compound	space group	case	functional	remark	mean atomic volume [A^3/atom]	measured
Sb4SSe5	C2/m	-2.4% biaxial strain in the (001) plane	PET-MAD-S 1.6 (machine-learned potential)	-	28.0	-
Hf5Au3	P4/mmm	-	GGA-PBEsol	-	19.5	-
V₃W₆Mo₂	C2/m	-	GGA-PBEsol	-	14.9	-
LuFeGe2	Cmcm	-4.5% biaxial strain in the (001) plane	GGA-PBEsol	-	16.3	-
Ti₂Ta₅	I4/mmm	-2.4% biaxial strain in the (100) plane	GGA-PBEsol	-	17.0	-
chalcopyrite CuAlTe₂	-	+1.5% biaxial strain in the (001) plane	HSE	-	28.0	-
CuWS₄	P2/c	-	WC	doubtful: it relaxed to a cell whose proportions differ from the given one's by over 8%	17.0	-
Ta₄CoNi₃Si₄	Pmm2	-	HISS	-	14.7	-
Pd₂AgSn	P4/mmm	-	r²SCAN+SOC	-	16.9	-
ScAgV₂O₇	C2	-0.8% uniaxial strain along [100]	HSE	-	13.8	-
UCo₅Si₃	P4/mmm	+1.5% biaxial strain in the (001) plane	GGA-PBEsol	-	12.6	-
Ag3SO4F	P-43m	-	DFT-LDA	-	12.9	-
MoIr₂Co	Amm2	-	GGA-PBEsol	-	13.3	-
KCoF₃	P4/mmm	+1.5% uniaxial strain along [001]	r²SCAN	-	13.2	unstrained KCoF3 (Pm-3m): volume 13.49 Å³/atom (diffraction)
Nb₇Ni	R3̄m	-0.5% uniaxial strain along [11-20]	HSE	-	16.9	-
Ga₂TeS	P4/mmm	at 3 GPa	PET-OMAD-S (machine-learned potential)	-	20.3	-
C2H2Cl4	P21/c	at 2 GPa	rVV10	-	15.6	-
Nb10V	C2/m	-	MACE-MPA-0 (machine-learned potential)	doubtful: it relaxed to a cell whose proportions differ from the given one's by over 8%	17.9	-
Ag₈Al	I4/mmm	-	SOGGA11	-	18.2	-
ZrAgGe2	P4/nmm	-	GGA-PBEsol	-	17.5	-
C₂₄H₁₅F₆O₈PSe₈	P1̄	-	SevenNet-l3i5+D3(BJ) (machine-learned potential)	-	12.3	-
Ta₄Pd₃Au	Pm	+1% biaxial strain in the (100) plane	GGA-PBEsol	-	16.6	-
Cs₂NaNF₆	Fm3̄m	at 6 GPa	rev-vdW-DF2	-	14.3	-
Rh₄CoAl₅	P4/mmm	-	GGA-PBEsol	-	12.8	-
CeIn₂	Cmmm	-	r²SCAN	-	27.0	-
C8H10N2	P21/c	at 8 GPa	HSE06+D3(BJ)	-	6.7	C8H10N2 (P21/c) at ambient pressure: volume 9.35 Å³/atom (295 K, diffraction)
TiVGe₂	Pmm2	-1.5% biaxial strain in the (100) plane	PET-OMAD-S (machine-learned potential)	-	14.7	-
TaCu3Al2	P63/mmc	-	HSE	-	13.8	-
chalcopyrite AgAlSe₂	-	-1.6% uniaxial strain along [110]	PET-OMat-S (machine-learned potential)	-	25.2	unstrained AgAlSe2 (I-42d): volume 23.83 Å³/atom (diffraction)
NiAgCu₂In₂	P3m1	-	PET-OMat-S (machine-learned potential)	-	15.8	-
Hf4C2GeZn	P-6m2	-	r²SCAN+SOC	-	16.0	-
Sr3Mg2Ag2As4	P-3m1	-	r²SCAN	-	25.1	-